Simulation summary

- Ta2V2GeSi (P4mm): HSE06 calculated E_gap 0.00 eV
- monoclinic GaAl₂As₂Bi (Cm, no. 8): GW (G0W0@HSE06) calculated E_gap 1.19 eV
- tetragonal BaMnGa₂Ge (P4/mmm, no. 123), +2.4% biaxial strain in the (100) plane: WC calculated E_gap 0.00 eV
- Mg4GeSiO8 (P3m1): RS-DDH calculated E_gap 7.59 eV
- NbTiSi (I4/mmm), on the lattice of HfTiSi: HSE06 calculated E_gap 0.00 eV
- orthorhombic HfZrCo₂Zn (Imm2, no. 44), +1.5% uniaxial strain along [010]: revTPSS calculated E_gap 0.00 eV
- rhombohedral CdZnSSe (R3m, no. 160): PBE0 calculated E_gap 2.31 eV [experimental value: Cd0.5Zn0.5S0.5Se0.5 (wurtzite, P63mc): band gap = 2.43 eV (film, 300 K, optical transmission)]
- Mg5ZnTe6 (P-31m), -1% uniaxial strain along [0001]: PBEsol calculated E_gap 0.00 eV
- Rb2TeO2F4 (I4/m): HSE06 calculated E_gap 5.42 eV
- monoclinic Zn₆Te₅Se (Cm, no. 8): evGW0@r²SCAN calculated E_gap 2.13 eV
- orthorhombic Rb₂AgSb (Cmcm, no. 63): HSE12 calculated E_gap 1.97 eV
- ZrTiVS6 (P3m1), on the lattice of ZrTiSnS6: MGGAC calculated E_gap 0.00 eV
- CsCl-type PdCu: r²SCAN+SOC calculated E_gap 0.00 eV [experimental value: band gap = 0 eV (metallic, no gap)]
- rhombohedral FrKF₂ (R3̄m, no. 166): LDA calculated E_gap 4.79 eV
- rhombohedral SnZnS₂ (R3m, no. 160): LC-ωPBE calculated E_gap 5.85 eV
- orthorhombic AgAl₅ (Pmmm, no. 47): HSE06 calculated E_gap 0.00 eV
- MgW4AlC2 (P-6m2): vdW-DF-C09 calculated E_gap 0.00 eV
- hexagonal ScRh₃B₂ (P6/mmm, no. 191), +1.5% shear strain between [0001] and [1-100]: r²SCAN+SOC calculated E_gap 0.00 eV
- tetragonal Hf₄SnPbAs₆ (I4̄2m, no. 121), +0.8% biaxial strain in the (100) plane: optB88-vdW calculated E_gap 0.00 eV
- tetragonal Be₂SnSiAs₄ (I4̄, no. 82), -0.8% biaxial strain in the (110) plane: HISS calculated E_gap 1.61 eV
- monoclinic TaNbPt₂Pd₈ (C2/m, no. 12): HISS calculated E_gap 0.00 eV
- tetragonal InBSb₂ (P4̄m2, no. 115), +1.6% uniaxial strain along [001], other dimensions held: HISS+SOC calculated E_gap 0.00 eV
- tetragonal Cs₂AlH₅ (P4/mmm, no. 123): evGW0@r²SCAN calculated E_gap 4.60 eV
- GeSbSe3 (R-3), +1% uniaxial strain along [1-100]: LAK calculated E_gap 0.52 eV